ordered GeS0.5Se0.5 (Pm), 2D slab, 1 layer by HSE06@PBE → IP 4.84 eV; vs measured: GeS0.5Se0.5 (alloy, Pnma): ionisation energy = 5.6 eV (XPS)